When rhombohedral CdZnTeSe in #160 is calculated with HSE06+D3, the formation energy is -0.62 eV/atom. We ran r²SCAN on tetragonal Re2FeGe5 in #118 and found that its formation energy is 0.12 eV/atom. We ran r²SCAN on tetragonal Co2Pt3 in #139 and found that its formation energy is -0.14 eV/atom. When EuGaGe in P63/mmc is calculated with r²SCAN, the formation energy is -0.71 eV/atom. We ran rev-vdW-DF2 on monoclinic LiH5C3O4 in #14 and found that its formation energy is -0.93 eV/atom. We ran r²SCAN on tetragonal YMn2Si2 in #139 and found that its formation energy is -0.63 eV/atom. When rhombohedral SrCaHf7O16 in #146 is calculated with r²SCAN, the formation energy is -3.74 eV/atom. When cubic Sc2Rh6B in #225 is calculated with r²SCAN, the formation energy is -0.81 eV/atom. We ran r2SCAN+rVV10 on hexagonal Pd2SnSb in #187 and found that its formation energy is -0.49 eV/atom. When hexagonal Zr6CuBi2 in #189 is calculated with r²SCAN, the formation energy is -0.37 eV/atom. We ran r²SCAN on γ-Sr2GeSe4 and found that its formation energy is -1.51 eV/atom. When orthorhombic Ag2HgSiSe4 in #31 is calculated with r²SCAN, the formation energy is -0.33 eV/atom. We ran r2SCAN+U on magnesium oxide (MgO) and found that its formation energy is -3.05 eV/atom. In the lab, MgO (Fm-3m) shows a formation enthalpy of -601.7 kJ/mol, or -3.1181 eV/atom (298 K, coarse-crystalline). When hexagonal Hf5Sn4 in #193 is calculated with r2SCAN+rVV10, the formation energy is -0.48 eV/atom. We ran GGA-PBEsol on orthorhombic FeNiSi in #62 and found that its formation energy is -0.48 eV/atom. We ran r²SCAN on Fe2Be3B in P63/mmc and found that its formation energy is -0.23 eV/atom. When orthorhombic CsBiHgSe3 in #63 is calculated with r2SCAN+rVV10, the formation energy is -0.71 eV/atom. When orthorhombic Sr2Pt10H in #35 is calculated with r²SCAN, the formation energy is -0.54 eV/atom. When B2 ScAu is calculated with r²SCAN, the formation energy is -0.85 eV/atom. As measured, it has a formation enthalpy of -0.789 eV/atom. We ran r2SCAN+rVV10 on triclinic Ba15CrP48 in #1 and found that its formation energy is -0.77 eV/atom. When rhombohedral Ag2GeTeO6 in #146 is calculated with HSE, the formation energy is -0.92 eV/atom. When triclinic Ca4MgFe8O17 in #1 is calculated with r2SCAN+U+rVV10, the formation energy is -2.24 eV/atom. When monoclinic Pb16ZrTi7O32 in #8 is calculated with r2SCANh, the formation energy is -2.07 eV/atom. We ran r2SCAN+rVV10 on anti-K2NiF4-type Ba4Bi2O and found that its formation energy is -1.73 eV/atom.